DFT results

| compound | symmetry | system | theory | remark | result | experimental value |
|---|---|---|---|---|---|---|
| trigonal CoCu | P3m1 | (0001)-plane biaxial strain: -0.75% | r2SCAN meta-GGA | - | DOS within ~0.2 eV of E_F 0.524 states/eV per atom; spin polarization near E_F -48.34 %; maximum local spin moment 1.886 μB | - |
| BaHgO2 | R-3m | - | r2SCAN+rVV10 | - | formation energy from the elements -1.79 eV atom⁻¹ | - |
| tetragonal PrBiS2Cl2 | P4mm | - | PBE+D3(BJ) | - | computed band gap 0.00 eV | - |
| In3GaN4 | Pm | +3% shear strain between [001] and [010] | DFT-LDA | - | total energy per atom referenced to zero strain 2.566 meV/atom; shear component of the stress tensor 1.921 GPa | - |
| SnSe2 | - | sheet, +3% biaxial strain in its plane | DFT (PBEsol) | - | electron affinity χ 5.38 eV | - |
| Co2SbAsS2 | P21 | +1.6% biaxial strain in the (001) plane | PET-MAD-S 1.6 (machine-learned potential) | - | total energy per atom referenced to zero strain 7.173 meV/atom; average in-plane stress (σ_xx + σ_yy)/2 (tensile > 0) 4.488 GPa | - |
| tetragonal AgLaNb2O7 | I-4m2 | - | SevenNet-l3i5 (machine-learned potential) | - | V/N 15.3 Å^3/atom | AgLaNb2O7 (I41/acd): volume 14.63 Å³/atom (diffraction) |
| tetragonal Ga2AlN3 | I-4m2 | - | HSE06@PBE | - | computed band gap 3.76 eV | Ga2AlN3 (alloy, P63mc): band gap 4.09 eV (film, photoluminescence peak) |
| trigonal Sc5TiN6 | P-3m1 | - | DFT (PBEsol) | - | formation energy from the elements -2.09 eV atom⁻¹ | - |
| monoclinic ZrTa2C3 | P21/m | -0.5% axial strain in the [001] direction | SevenNet-0 (machine-learned potential) | - | V/N 11.8 Å^3/atom | - |
| cubic BeTe | F-43m | - | HSE06@PBE | - | computed band gap 2.58 eV | band gap 2.8 eV (zinc blende, 300 K, indirect, optical reflection) |
| CdI2-type FeI2 | - | (0001)-plane biaxial strain: -1.5% | rev-vdW-DF2 | - | maximum local spin moment 3.327 μB; total energy per atom referenced to zero strain 2.679 meV/atom; average in-plane stress (σ_xx + σ_yy)/2 (tensile > 0) -1.061 GPa | unstrained FeI2 (CdI2 type, P-3m1): ordered moment 3.7 μB (for Fe) |
| rhombohedral Al7P3As2Sb2 | R3m | (0001)-plane biaxial strain: -4.5% | SevenNet-0 (machine-learned potential) | - | V/N 22.6 Å^3/atom | - |
| trigonal PbCd2SSe2 | P-3m1 | (0001)-plane biaxial strain: +3.6% | AM05 | without LO-TO splitting | top zone-centre optical mode 192 cm^-1 | - |
| orthorhombic Ir2NiCuAl4 | Cmmm | - | DFT-LDA | - | DOS within ~0.2 eV of E_F 0.287 states/eV per atom | - |
| orthorhombic K2PbSnICl5 | Pmmm | - | DFT (PBE) | - | V/N 38.7 Å^3/atom | - |